PBEsol run on Sc2O3 in R-3, #148 finished: ΔE relative to R-3c = 51.81 meV/atom
LDA run on CeB6 in Pm-3m, #221, +1% uniaxial strain along [111], other dimensions held finished: calculated electronic band gap = 0.00 eV
PBE+U run on rutile MnF2 finished: highest spin moment of any atom = 4.551 μB [experiment: ordered moment 5 μB (rutile, for Mn)]
PET-MAD-S 1.6+D3(BJ) (machine-learned potential) run on NaLi3H8N4 in C2, #5, at 3 GPa (remark: doubtful: it relaxed to a cell whose proportions differ from the given one's by over 8%) finished: volume per atom = 7.6 A^3/atom
HSE06 run on LiGaNb2O6 in Pmm2, at 8 GPa finished: calculated electronic band gap = 0.00 eV
PBE+D3(BJ) run on AlB2As3 in P-3m1, #164 finished: volumetric mass density = 4.658 g/cm³, mean NN distance = 2.081 Å, a-axis lattice constant = 3.363 Å, lattice constant c = 19.91 Å, mean distance between the arsenic site and the 3 closest atoms = 2.195 Å
PBEsol run on SnSi3Ge4 in P-43m finished: a-axis lattice constant = 5.689 Å, volumetric mass density = 4.449 g/cm³, mean NN distance = 2.447 Å
HSEsol run on ZrS2, two-dimensional (2D) nanosheet finished: calculated Eg^dir = 2.558 eV
r2SCAN run on CuAu-ordered CuInS2 in P-4m2 finished: heat of formation = -0.66 eV atom⁻¹ [experiment: CuInS2 (I-42d): formation enthalpy -222 kJ/mol (give or take 0.034, from 902 to 1,110 K, by Knudsen-cell mass spectrometry)]
r2SCAN+rVV10 run on 1T-TiSe2, -1.6% biaxial strain in the (0001) plane finished: density of electronic states g(E) within roughly 0.2 eV on either side of the Fermi level = 0.220 states/eV per atom, Fermi-surface average of vF = 3.918 10⁵ m/s, ΔE vs. the undeformed cell = 5.878 meV/atom, average in-plane normal stress (+ tensile, − compressive) = -2.451 GPa
MACE-MPA-0 (machine-learned potential) run on Ti3AuC in Pm-3m, #221 finished: bulk modulus = 177 GPa
PBEsol run on Ca2HfMnBi4 in P-4m2, -0.75% biaxial strain in the (001) plane finished: strain perpendicular to the (001) plane = 0.736 %
PBE run on Y2Se2Te in I-4m2, #119 finished: heat of formation = -1.53 eV atom⁻¹
vdW-DF-cx run on WVO4 in P21/c, spins ferromagnetic (remark: doubtful) finished: heat of formation = -2.43 eV atom⁻¹
PBEsol run on GaAlN2 in R-3m finished: volumetric mass density = 5.849 g/cm³, mean NN distance = 2.055 Å, a-axis lattice constant = 2.925 Å, lattice constant c = 14.33 Å, mean distance between the gallium site and the 6 closest atoms = 2.098 Å
PBEsol run on FeLa2BiO6 in R-3, #148 finished: heat of formation = -2.32 eV atom⁻¹
PBE run on ordered Sn0.5Si0.5O2 in F-43m, #216, on the lattice of TiSiO4 finished: calculated electronic band gap = 3.75 eV
PBE run on hexagonal close-packed Ru, -1.6% biaxial strain in the (10-10) plane finished: lattice constant c = 4.222 Å, volumetric mass density = 12.46 g/cm³, mean NN distance = 2.628 Å, shortest center-to-vertex distance in the Ru coordination polyhedron = 2.628 Å, longest Ru bond length in the first coordination shell = 2.733 Å, strain perpendicular to the (10-10) plane = 1.077 % [experiment: unstrained Ru (P63/mmc): a = 2.704, c = 4.278 Å (powder, X-ray diffraction); unstrained Ru (close-packed hexagonal, P63/mmc): density 12.37 g/cm³ (298 K)]
PBE run on Rb2GeS3 in C2/m, #12, +1% biaxial strain in the (100) plane finished: ΔE vs. the undeformed cell = 0.166 meV/atom, average in-plane normal stress (+ tensile, − compressive) = 0.286 GPa
revTPSS run on B2 ZrRh finished: heat of formation = -0.73 eV atom⁻¹
PBEsol run on B2 RuAl, +0.75% biaxial strain in the (111) plane finished: volume per atom = 13.3 A^3/atom [experiment: unstrained RuAl (Pm-3m): volume 13.39 Å³/atom (diffraction)]
PBEsol run on cubic SrCl2, started as fluorite finished: heat of formation = -2.58 eV atom⁻¹ [experiment: formation enthalpy -828.7 kJ/mol (298 K, experimental value from the JANAF tables)]
PBE run on LiLa2TaO6 in P21/c, +2% biaxial strain in the (001) plane finished: electron effective mass = 2.16 m_e
PBEsol run on rhombohedral FeF3 in R-3c, #167 (remark: not the ground state) finished: highest spin moment of any atom = 4.175 μB [experiment: ordered moment 4.45 μB (rhombohedral, for Fe, neutron diffraction)]